DFT results

Q: What does HSE give for Au3Rh (Pm-3m, no. 221)?
A: The computed bandgap is 0.00 eV.

Task: estimate the r²SCAN result for ordered In0.5Al0.5BN2 (I-42m, no. 121) (remark: doubtful).
Answer: hole effective mass (harmonic mean over directions) 0.621 m_e

In the lab, B2Mo (P6/mmm) at ambient pressure shows a volume of 8.27 Å³/atom (diffraction).
Q: What does HSE give for β-B2Mo (R-3m, no. 166) (at 10 GPa)?
A: The V/N is 8.7 Å³/atom.

Q: What does DFT-LDA give for AuNNiSr2 (P4/mmm, no. 123)?
A: The D(E) averaged from about 0.2 eV below to about 0.2 eV above EF is 0.460 states/eV per atom.

Task: estimate the AM05 result for Ta4W5 (P-3m1, no. 164).
Answer: enthalpy of formation -0.11 eV per atom

Task: estimate the HSEsol result for BeCl4Li2 (I-42m, no. 121) (on the lattice of BeLi2Br4).
Answer: computed minimum direct energy gap 7.061 eV

Task: estimate the HSE result for ordered In0.25Al0.75P (Cm, no. 8).
Answer: V/N 21.7 Å³/atom

Task: estimate the GGA-PBEsol result for HgRb4Sb2 (R-3m, no. 166).
Answer: frequency of the lowest Γ-point optical mode (negative values denote imaginary frequencies) 21.73 cm⁻¹

Q: What does PET-OMat-S (machine-learned potential) give for LaYV2O8 (I-4m2)?
A: The V/N is 14.7 Å³/atom.

Task: estimate the BLYP result for IrRh (R-3m, no. 166).
Answer: computed bandgap 0.00 eV

Task: estimate the MACE-MPA-0 (machine-learned potential) result for TaRhNiAu (I-4m2).
Answer: bulk elastic modulus 252 GPa

Q: What does HSE give for Si5Tl6 (R-3c, no. 167)?
A: The bulk elastic modulus is 48 GPa.

Q: What does r²SCAN give for CrB4 (Pnnm)?
A: The enthalpy of formation is -0.26 eV per atom.

Task: estimate the r²SCAN result for AgCaIn2 (R3m, no. 160).
Answer: enthalpy of formation -0.33 eV per atom

Q: What does r²SCAN give for double perovskite AlO6Sr2Ta (at 4 GPa)?
A: The computed minimum direct energy gap is 4.145 eV.

Q: What does HSE give for Au2SbSn (R-3m, no. 166)?
A: The V/N is 23.1 Å³/atom.